## CoNiAl₂ in P2₁
PW91 results
remark: doubtful: it includes the strain energy of another functional's geometry
formation energy from the elements: -0.52 eV/atom

## (100) YNbO₄ surface in P2₁, 15.6 Å thick film
PBE results
surface energy per unit area: 0.85 J/m2

## (112̄0) SnSiC₂ surface in R3m, 8.3 Å thick film
PET-OMat-S (machine-learned potential) results
surface energy per unit area: 1.78 J/m2

## ZrGeSi4N8 in Pm
GLLB-SC results
hole effective mass mh* harmonically averaged over directions: 1.584 m_e

## Sn₂GeSiO₈ in C2/m, neutral Ge antisite on the Sn site, 36-atom simulation cell, with respect to the elemental phases
PBEsol results
E_f: -0.13 eV

## rutile CoF₂, neutral F vacancy defect, biaxial ε∥ = -1.6% on (001), 24 atoms/cell
PBEsol results
M_tot per cell: 23 Bohr magnetons
largest local magnetic moment (spin contribution): 2.502 Bohr magnetons

## (001) HAlO₂ surface in Pa3̄, 4.8 Å thick film
MACE-MPA-0 (machine-learned potential) results
surface energy per unit area: 0.29 J/m2
measured: HAlO2 (boehmite, Cmcm): mean surface energy = 0.5 J/m²

## SnReS₄ in P6̄m2, Sb substituting for S (next to 3 Re), on 1 of 16 sublattice sites
optB88-vdW results
substitutional energy: 0.62 eV

## TiSiN₂O in Cc, neutral O vacancy defect, cell size N_atoms = 30
PBEsol results
calculated largest Eg near the Fermi energy: 1.678 eV
calculated HOMO-LUMO gap: 1.678 eV

## (112̄0) ferroelectric LiTaO₃ surface in R3c, 7.7 Å thick film
vdW-DF-C09 results
electron affinity χ: 3.99 eV

## TaSi3C4 in P3m1
RPBE results
average DOS within approximately ±0.4 eV of the Fermi level: 0.223 states/eV per atom

## (0001) ScInO₃ surface in R3̄, 9.6 Å thick film
HSEsol results
calculated band-gap energy: 4.42 eV

## VFeCoSi in F4̄3m
PBE results
lattice constant a: 5.649 Å

## (110) PtNiAl₂ surface in Pmmm, 4.2 Å thick film
r2SCAN results
remark: doubtful: it includes the strain energy of another functional's geometry
surface energy per unit area: 1.51 J/m2

## scheelite-type PbWO4 in I41/a
r2SCAN results
volume per atom: 15.1 Å³/atom
measured: volume = 14.87 Å³/atom (1 K, diffraction)

## TiNiGe₂ in Pmn2₁
MACE-MPA-0 (machine-learned potential) results
volume per atom: 14.8 Å³/atom

## Zr in Fm3̄m
MEAM (force field) results
volume per atom: 23.3 Å³/atom
measured: Zr (Im-3m): volume = 23.72 Å³/atom (diffraction)

## Li₂CdSn in Fm3̄m
LAK results
remark: doubtful
average DOS within approximately ±0.4 eV of the Fermi level: 0.237 states/eV per atom

## PbCaRu₂O₆ in I4̄2m
PBE results
lattice constant a: 5.506 Å
lattice parameter c: 8.028 Å
density ρ: 7.442 g/cm³
nearest-neighbor distance averaged over all atoms: 2.102 Å
mean interatomic distance between ruthenium and its 6 nearest neighbouring atoms: 2.006 Å

## Fe₂PdCo₃Ni₃ in P31m
LAK results
calculated band-gap energy: 0.00 eV

## (110) fcc Cu surface, 5.1 Å thick film
r2SCAN results
workfunction: 4.43 eV
measured: work function = 4.7 eV (fcc, (110) face)

## GeSc2Se2Te2 in Imm2
PET-OMat-S (machine-learned potential) results
formation energy from the elements: -0.97 eV/atom

## TaNbCl8 in C2
PBE+D3(BJ) results
density ρ: 3.836 g/cm³
nearest-neighbor distance averaged over all atoms: 2.371 Å
lattice constant a: 11.70 Å
b: 6.780 Å
lattice parameter c: 8.163 Å
β (conventional cell): 131.8 °

## Pb₃Si₃N₈ in C2, S substituting for N (site 1 of 4), 12.5% S-doped
r2SCAN results
average DOS within approximately ±0.4 eV of the Fermi level: 0.180 states/eV per atom